Calculated properties

CrTaC2 (R-3m, rhombohedral), Mn_Cr, 25% Mn; PBEsol; unit cell dimension a: 3.072 angstrom; length of lattice vector c: 14.25 angstrom; average nearest-neighbor distance at the 6-coordinate dopant site: 2.083 angstrom; relative change in volume per atom: -0.476 %
Ba3NiN2O (P4/mmm, tetragonal), Cl_O, 1 in 4; r2SCAN; unit cell dimension a: 4.091 angstrom; length of lattice vector c: 9.191 angstrom; average nearest-neighbor distance at the 6-coordinate dopant site: 3.054 angstrom; relative change in volume per atom: 2.480 %
RuPd3Ge4 (Pm); r2SCAN; unit cell dimension a: 5.803 angstrom; lattice parameter b: 3.347 angstrom; length of lattice vector c: 6.467 angstrom; ρ_calc: 9.398 g cm⁻³; ⟨dNN⟩: 2.480 angstrom; β angle of the conventional unit cell: 90.05 deg
Al4CO4 (Cmc2_1, orthorhombic); HSE06; unit cell dimension a: 5.734 angstrom; lattice parameter b: 8.552 angstrom; length of lattice vector c: 9.095 angstrom; ρ_calc: 2.740 g cm⁻³; ⟨dNN⟩: 1.799 angstrom; O–neighbour distance averaged over the 3 closest atoms: 1.809 angstrom; vs measured: a = 5.76, b = 8.537, c = 9.121 Å (diffraction, on the paper's own axes)
RhPd2Cu5 (Fmmm), Ru substituting for Rh, 1 in 4; r2SCAN; unit cell dimension a: 5.416 angstrom; lattice parameter b: 5.414 angstrom; length of lattice vector c: 13.92 angstrom; average nearest-neighbor distance at the 12-coordinate dopant site: 2.605 angstrom; relative change in volume per atom: 0.189 %
stannite Cu2HgGeS4 (I-42m), Be substituting for Cu, 1 in 8; r2SCAN; unit cell dimension a: 5.545 angstrom; length of lattice vector c: 10.35 angstrom; average nearest-neighbor distance at the 4-coordinate dopant site: 2.171 angstrom; relative change in volume per atom: -0.011 %
Pb2TiSnO6 (Pmm2); HSE06; unit cell dimension a: 3.993 angstrom; lattice parameter b: 7.924 angstrom; length of lattice vector c: 4.180 angstrom; ρ_calc: 8.498 g cm⁻³; ⟨dNN⟩: 2.039 angstrom; Sn–neighbour distance averaged over the 6 closest atoms: 2.056 angstrom
Mg4Y5Ag (P4/mmm, tetragonal); r2SCAN; unit cell dimension a: 3.777 angstrom; length of lattice vector c: 18.81 angstrom
Hf3Ta4C7 (Cm, monoclinic); r2SCAN; unit cell dimension a: 5.552 angstrom; lattice parameter b: 3.204 angstrom; length of lattice vector c: 18.42 angstrom
CdTiAlGa (Pmm2, orthorhombic); r2SCAN; unit cell dimension a: 3.961 angstrom; lattice parameter b: 4.105 angstrom; length of lattice vector c: 8.217 angstrom; ρ_calc: 6.388 g cm⁻³; ⟨dNN⟩: 2.839 angstrom; Cd–neighbour distance averaged over the 12 closest atoms: 2.870 angstrom
Cu2CdSiS4 (Pmn21), Zn substituting for Cu, 1 in 8; r2SCAN; unit cell dimension a: 7.820 angstrom; lattice parameter b: 6.390 angstrom; length of lattice vector c: 6.224 angstrom; average nearest-neighbor distance at the 4-coordinate dopant site: 2.353 angstrom; relative change in volume per atom: 1.706 %
Ca2ZnNAs (P2_1/m, monoclinic); r2SCAN; unit cell dimension a: 6.690 angstrom; lattice parameter b: 3.847 angstrom; length of lattice vector c: 8.010 angstrom; ρ_calc: 3.960 g cm⁻³; ⟨dNN⟩: 2.209 angstrom; β angle of the conventional unit cell: 107.5 deg
ZrPdSi (P-62m); r2SCAN; unit cell dimension a: 6.640 angstrom; length of lattice vector c: 3.884 angstrom; ρ_calc: 7.583 g cm⁻³; ⟨dNN⟩: 2.601 angstrom; separation of the closest pair of atoms: 2.519 angstrom
ilmenite-type ZnGeO3 (R-3, rhombohedral), Au_Ge, 1 in 8; HSE06; unit cell dimension a: 5.010 angstrom; length of lattice vector c: 13.94 angstrom; average nearest-neighbor distance at the 6-coordinate dopant site: 2.061 angstrom; relative change in volume per atom: 2.155 %
La2Sn2O7 (Fd-3m, cubic); PBEsol; unit cell dimension a: 10.70 angstrom; vs measured: a = 10.703 Å (pyrochlore, neutron powder diffraction)
CaZnSn (F-43m, cubic); r2SCAN; unit cell dimension a: 6.662 angstrom
B4P2AsSb (Pmm2), Ga substituting for B (next to 2 P and 2 Sb), 1 in 16; r2SCAN; unit cell dimension a: 3.401 angstrom; lattice parameter b: 6.847 angstrom; length of lattice vector c: 4.846 angstrom; average nearest-neighbor distance at the 4-coordinate dopant site: 2.341 angstrom; relative change in volume per atom: 3.633 %
LaRhSb2, thin (100)-oriented layer, about 13 Å thick (on the ordered crystal's own axes); PBEsol; unit cell dimension a: 4.351 angstrom; lattice parameter b: 10.23 angstrom; ⟨dNN⟩: 2.809 angstrom; separation of the outermost nuclei along the surface normal: 11.33 angstrom
AgGaTe2 (I-42d, tetragonal), Nb_Ag, 25% Nb; r2SCAN; unit cell dimension a: 6.329 angstrom; length of lattice vector c: 12.51 angstrom; average nearest-neighbor distance at the 4-coordinate dopant site: 2.680 angstrom; relative change in volume per atom: 2.182 %
V3W5 (Im-3m, cubic), Sn_V, 1 in 12; r2SCAN; unit cell dimension a: 6.224 angstrom; average nearest-neighbor distance at the 8-coordinate dopant site: 2.773 angstrom; relative change in volume per atom: 1.555 %
In8PAs7 (Amm2, orthorhombic), Ga_In (site 3 of 5), 1 in 16; r2SCAN; unit cell dimension a: 4.285 angstrom; lattice parameter b: 17.12 angstrom; length of lattice vector c: 12.10 angstrom; average nearest-neighbor distance at the 4-coordinate dopant site: 2.474 angstrom; relative change in volume per atom: -1.384 %
Cd4Se3Te (R3m, rhombohedral), P_Se (site 3 of 3), 1 in 12; r2SCAN; unit cell dimension a: 4.381 angstrom; length of lattice vector c: 43.45 angstrom; average nearest-neighbor distance at the 4-coordinate dopant site: 2.510 angstrom; relative change in volume per atom: -0.902 %
ScZrRuIn (P4mm, tetragonal), Nb_Sc, 1 in 8; r2SCAN; unit cell dimension a: 3.217 angstrom; length of lattice vector c: 7.521 angstrom; average nearest-neighbor distance at the 13-coordinate dopant site: 3.019 angstrom; relative change in volume per atom: -0.164 %
In3AsSb2 (P1), Mg substituting for In (next to 3 As, 2 In and 1 Sb), 1 in 18; PBEsol; unit cell dimension a: 4.320 angstrom; lattice parameter b: 4.323 angstrom; length of lattice vector c: 8.499 angstrom; average nearest-neighbor distance at the 6-coordinate dopant site: 2.928 angstrom; relative change in volume per atom: 0.168 %